orthorhombic Br (elemental bromine) (space group Cmce) (at 1 GPa) was studied in rVV10, where its V/N equals 29.3 Å^3/atom. When Br (Cmce) at ambient pressure is measured, the volume is 32.99 Å³/atom (170 K, diffraction).
NbRh (space group Pmma) was studied in r2SCAN, where its V/N equals 15.6 Å^3/atom. In experiments on NbRh (P4/mmm), the volume is 15.38 Å³/atom (diffraction).
Within PBEsol, monoclinic InAl₇As₇P (space group Cm) (at 2 GPa) is found to have a V/N of 22.6 Å^3/atom.
trigonal Cs₂NaVI₆ (space group P-3m1) was studied in r2SCAN, where its V/N equals 43.2 Å^3/atom.